AlB5N4P2 in Amm2, No. 38; MACE-MPA-0+D3(BJ) (machine-learned potential) (remark: without LO-TO splitting); highest zone-center phonon: 1397 cm-1
InGaAlN3 in P3m1; LDA; electron effective mass: 0.13 m_e
InGaAl2Sb4 in Pm, No. 6; PBEsol; lattice constant a: 7.636 Å; lattice constant b: 4.417 Å; lattice constant c: 7.647 Å; density: 4.955 g/cm³; mean distance to the nearest neighbour: 2.677 Å; β of the conventional cell: 109.5 °
Cd5Zn3S7Se in R3m; PET-MAD-S 1.6 (machine-learned potential); lowest optical phonon at the zone centre (negative if imaginary): 21.42 cm⁻¹
SnSiO4 in C2, -1.2% biaxial strain in the (010) plane; PBE; computed smallest direct gap: 2.520 eV
MgZnO2 in P4/mmm; PBE; hole mass (harmonic mean over directions): 0.742 m_e
Sb2B3N5 in R3m, No. 160, -2% axial strain in the [0001] direction; SevenNet-l3i5 (machine-learned potential); energy relative to the unstrained cell: 4.398 meV/atom; uniaxial stress, positive in tension: -6.785 GPa
tetragonal PbTiO3 in P4mm, -1.2% biaxial strain in the (001) plane; PBEsol; strain normal to the (001) plane: 4.208 %
YAlN2 in P4/mmm, No. 123; PBE; computed smallest direct gap: 0.332 eV
2H-WSSe; HSE06@PBE; computed band gap: 1.22 eV [measured: WSSe (P3m1): optical gap = 1.9 eV (film, 1 layer, 0 K, photoluminescence)]
SrHgPBr in Pmm2, +2% uniaxial strain along [010], other dimensions held; PBE+D3(BJ); mean distance to the nearest neighbour: 2.775 Å; shortest distance from Br to its first shell of neighbours: 3.122 Å; longest distance from Br to its first shell of neighbours: 3.168 Å
Hf2Sn2SeS7 in P1, +1.5% biaxial strain in the (001) plane; PBEsol; energy relative to the unstrained cell: 3.688 meV/atom; mean in-plane stress, positive in tension: 1.992 GPa
Zn3PSb in Pmm2, No. 25; PBEsol+D3(BJ) (remark: doubtful: it includes the strain energy of another functional's geometry); formation energy: 0.07 eV/atom
NbMoO5 in I4mm, No. 107; PBEsol; density of states within about 0.2 eV of the Fermi level: 0.278 states/eV per atom
Ni4N in P-43m, No. 215, -1% (001) biaxial strain; PBE; volume: 10.9 Å³/atom
Cs3BrI2 in I4/mmm, No. 139, -1.5% (001) biaxial strain; PBEsol; volume: 51.5 Å³/atom
Ba2ZrHfO6 in P4/mmm, No. 123; r2SCAN (remark: doubtful); hole mass (harmonic mean over directions): 1.232 m_e
Cu2S in Cmcm, No. 63; PBEsol+U; volume: 16.0 Å³/atom [measured: Cu2S (P43212): volume = 15.02 Å³/atom (diffraction)]
SiH in P-3m1, No. 164, -3% (0001) biaxial strain; PET-MAD-S 1.6+D3(BJ) (machine-learned potential) (remark: without LO-TO splitting); highest zone-center phonon: 2204 cm-1
CoPt2NiGe4 in Pm, No. 6, -1.6% axial strain in the [100] direction; PBEsol; volume: 14.5 Å³/atom
Hf3SnO8 in Pmm2, No. 25, -1% axial strain in the [100] direction; PBE; computed band gap: 2.64 eV
In2GaAlS6 in R3, No. 146; SevenNet-l3i5+D3(BJ) (machine-learned potential); formation energy: -0.76 eV/atom
CdZn2Te3 in P3m1, No. 156, +2% axial strain in the [1-100] direction; PBE; hole mass (harmonic mean over directions): 0.169 m_e; energy relative to the unstrained cell: 1.918 meV/atom; uniaxial stress, positive in tension: 0.979 GPa
Cd2HfZrO6 in Fm-3m, No. 225; SevenNet-l3i5 (machine-learned potential); lowest optical phonon at the zone centre (negative if imaginary): -265.4 cm⁻¹